Computed values

DFT-PBE gives EuLuHgCd (space group I-4m2) a net spin moment of 1.76 μB/atom.
DFT-r2SCAN predicts that the ordered AgIn₀.₅Ga₀.₅Se₂(100) surface (space group I-4) (12.0 Å film) has an electron affinity χ of 5.13 eV.
revPBE+D3(BJ) predicts that a neutral O vacancy (V_O) (site 5 of 6) in Mg₅ZnO₆ (space group Amm2) (48-atom cell) has a calculated largest spacing between adjacent energy levels near the Fermi level of 2.101 eV and a calculated HOMO-LUMO gap of 2.101 eV.
PET-OMAD-S (machine-learned potential) predicts that a neutral Nb vacancy (V_Nb) (next to 2 C and 4 N) in Nb₅CN₄ (space group I4/m) (30-atom cell, from the pure elements) has a ΔEf of 1.35 eV.
In experiments on Co (Fm-3m), the mean surface energy is 1.95 J/m² (solid-vapour, near melting point). MEAM (force field) gives the (0001) surface of dhcp Co (space group P63/mmc) (6.0 Å film) a surface energy γ of 2.10 J/m².
Experiment gives Si0.5Ge0.5 (alloy, amorphous) an optical gap of 1.45 eV (film, hydrogenated a-Si,Ge:H, about 50 at.% Ge, glow discharge, Tauc plot). DFT-PBE predicts that the zinc-blende Si₀.₅Ge₀.₅(110) surface (7.9 Å film, hydrogen-capped) has a calculated band-gap energy of 1.27 eV.
DFT-PBE gives ordered Sn₀.₂₅Ge₀.₅Si₀.₂₅ (space group Cm) a calculated band-gap energy of 0.00 eV.
DFT (LDA) predicts that ordered Ga₀.₈Al₀.₂As₀.₂P₀.₄Sb₀.₄ (space group Cm) has an average electron effective mass of 0.21 mₑ.
In the lab, BiSbSe2Te (tetradymite solid solution, R-3m) shows a band gap of 0.3 eV (77 K, scanning tunneling spectroscopy). LDA (VWN) gives BiSbSe2Te (space group R3m) a calculated minimum direct band gap of 0.266 eV.
r2SCAN+rVV10 gives a sheet of SnBiSbTe₄ (space group C2/m) (2 layers) an energy of cleavage of 0.30 J/m².
DFT-PBEsol predicts that a neutral Cu interstitial in SrCuSb (space group P63/mmc) (24-atom cell, from the pure elements) has a ΔEf of 1.63 eV.
DFT (LDA) predicts that a sheet of LiPO₂H₂ (space group C2/m) (1 layer) (remark: doubtful: it includes the strain energy of another functional's geometry) has a formation energy per atom of -1.54 eV atom⁻¹.
DFT-PBEsol predicts that the MgIn(110) surface (space group P4/mmm) (13.9 Å film) has a WF of 3.97 eV.
PBEsol+D3(BJ) gives a neutral Ga interstitial (Gaᵢ) in Ga₃P₂Bi (space group I-4m2) (30-atom cell, from the pure elements) (remark: doubtful: it includes the strain energy of another functional's geometry) a ΔEf of 1.08 eV.
When Na2MnCl4 (Pbam) is measured, a = 6.93, b = 11.86, c = 3.86 Å (diffraction, on the paper's own axes) and the density is 2.53 g/cm³ (Sr2PbO4 type, single crystal, flotation in toluene). DFT-PBEsol gives Na₂MnCl₄ (space group Pbam) a unit-cell edge length a of 6.885 angstrom, a lattice constant b of 11.75 angstrom, a lattice parameter c of 3.806 angstrom, a theoretical density of 2.617 g/cc, a mean nearest-neighbour (NN) spacing of 2.577 angstrom and a closest atom–atom distance of 2.454 angstrom.
In the lab, BN (F-43m) shows a volume of 5.91 Å³/atom (diffraction). DFT (LDA) gives boron nitride (space group Fmm2) a cell volume per atom of 8.8 A^3/atom.